HfLiNO (P6̄m2) by DFT-r2SCAN (remark: doubtful: two programs disagree under PBEsol) → mean lattice thermal conductivity at 300 K 41.12 W/(m K), lattice thermal conductivity across the c axis at 300 K 31.95 W/(m K), mean lattice thermal conductivity at 300 K with a single isotope of each element 41.60 W/(m K)
ordered MgSe₀.₅Te₀.₅ (P3m1), +2.25% shear strain between [0001] and [1-100] by PET-MAD-S 1.6 (machine-learned potential) → mean lattice thermal conductivity at 300 K 10.98 W/(m K), lattice thermal conductivity across the c axis at 300 K 11.59 W/(m K), lattice thermal conductivity along the c axis at 300 K 9.763 W/(m K), mean lattice thermal conductivity at 300 K with a single isotope of each element 11.62 W/(m K)
cesium lithium oxide (CsLiO) (P4/nmm) by DFT-PBEsol (remark: doubtful) → mean lattice thermal conductivity at 300 K 3.875 W/(m K), mean lattice thermal conductivity at 300 K with a single isotope of each element 3.887 W/(m K)
La₂S₂Te (P3̄m1) by PET-OMat-S (machine-learned potential) → mean lattice thermal conductivity at 300 K 3.487 W/(m K), lattice thermal conductivity across the c axis at 300 K 3.456 W/(m K), lattice thermal conductivity along the c axis at 300 K 3.547 W/(m K), mean lattice thermal conductivity at 300 K with a single isotope of each element 3.522 W/(m K)
magnesium sulphide (MgS) (F4̄3m) by DFT-PBEsol → mean lattice thermal conductivity at 300 K 33.35 W/(m K), mean lattice thermal conductivity at 300 K with a single isotope of each element 34.78 W/(m K)
Zn₂CdS₂Se (I4̄m2), at 1 GPa by PET-OMat-S (machine-learned potential) → mean lattice thermal conductivity at 300 K 12.38 W/(m K), lattice thermal conductivity across the c axis at 300 K 13.32 W/(m K), mean lattice thermal conductivity at 300 K with a single isotope of each element 12.90 W/(m K)
ordered In₀.₂₅Al₀.₇₅P₀.₅As₀.₅ (Pmm2) by PET-OMat-S (machine-learned potential) → mean lattice thermal conductivity at 300 K 22.43 W/(m K), mean lattice thermal conductivity at 300 K with a single isotope of each element 22.46 W/(m K)
rubidium potassium zinc oxide (RbKZnO₂) (I4mm) by DFT-r2SCAN → mean lattice thermal conductivity at 300 K 1.851 W/(m K), lattice thermal conductivity across the c axis at 300 K 1.720 W/(m K), lattice thermal conductivity along the c axis at 300 K 2.114 W/(m K), mean lattice thermal conductivity at 300 K with a single isotope of each element 1.858 W/(m K)
copper indium selenide (CuInSe₂) (P4̄m2), -1.5% biaxial strain in the (001) plane by DFT-r2SCAN → mean lattice thermal conductivity at 300 K 7.921 W/(m K), lattice thermal conductivity across the c axis at 300 K 8.248 W/(m K), lattice thermal conductivity along the c axis at 300 K 7.267 W/(m K), mean lattice thermal conductivity at 300 K with a single isotope of each element 7.985 W/(m K); vs measured: unstrained CuInSe2 (I-42d): thermal conductivity 3.7 W/(m K) (298 K), thermal conductivity 4.6 W/(m K) (300 K)
Be₂KBO₃F₂ (R32) by PET-OMAD-S (machine-learned potential) → mean lattice thermal conductivity at 300 K 2.708 W/(m K), lattice thermal conductivity across the c axis at 300 K 3.730 W/(m K), lattice thermal conductivity along the c axis at 300 K 0.664 W/(m K), mean lattice thermal conductivity at 300 K with a single isotope of each element 2.727 W/(m K); vs measured: thermal conductivity 2.5 W/(m K) (single crystal)
Al₃PAs₂ (Imm2), -3% biaxial strain in the (001) plane by PET-OMat-S (machine-learned potential) → mean lattice thermal conductivity at 300 K 45.30 W/(m K), mean lattice thermal conductivity at 300 K with a single isotope of each element 45.30 W/(m K)
titanium osmium telluride (TiOsTe) (F4̄3m) by PET-OMat-S+D3(BJ) (machine-learned potential) (remark: doubtful) → mean lattice thermal conductivity at 300 K 30.64 W/(m K), mean lattice thermal conductivity at 300 K with a single isotope of each element 31.55 W/(m K)
indium(III) nitride (InN) (F4̄3m) by PET-OMat-S (machine-learned potential) → mean lattice thermal conductivity at 300 K 115.3 W/(m K), mean lattice thermal conductivity at 300 K with a single isotope of each element 117.2 W/(m K); vs measured: InN (wurtzite, P63mc): thermal conductivity 1 W/(cm K) (300 K)
In2GaN3 (Cmc21) by PET-MAD-S 1.6 (machine-learned potential) → mean lattice thermal conductivity at 300 K 51.50 W/(m K), mean lattice thermal conductivity at 300 K with a single isotope of each element 52.78 W/(m K)
CaZrN2 (R-3m), at 1.5 GPa by PET-OMat-S (machine-learned potential) → mean lattice thermal conductivity at 300 K 10.93 W/(m K), lattice thermal conductivity across the c axis at 300 K 12.46 W/(m K), lattice thermal conductivity along the c axis at 300 K 7.887 W/(m K), mean lattice thermal conductivity at 300 K with a single isotope of each element 11.19 W/(m K)
greenockite (cadmium(II) sulfide), +2% uniaxial strain along [0001] by PET-OMat-S (machine-learned potential) → mean lattice thermal conductivity at 300 K 15.05 W/(m K), lattice thermal conductivity across the c axis at 300 K 14.26 W/(m K), lattice thermal conductivity along the c axis at 300 K 16.63 W/(m K), mean lattice thermal conductivity at 300 K with a single isotope of each element 15.71 W/(m K); vs measured: unstrained CdS (P63mc): thermal conductivity 15.9 W/(m K) (287 K), thermal conductivity 20 W/(m K) (along c, 300 K); unstrained CdS (greenockite, P63mc): thermal conductivity 14 W/(m K) (in the basal plane)